How well do first-principles methods describe C6H12CuN2O8 (Fdd2)?

Volume: calculated: r²SCAN+rVV10 8.51 Å³/atom | expt.: 8.80 Å³/atom (100 K, diffraction)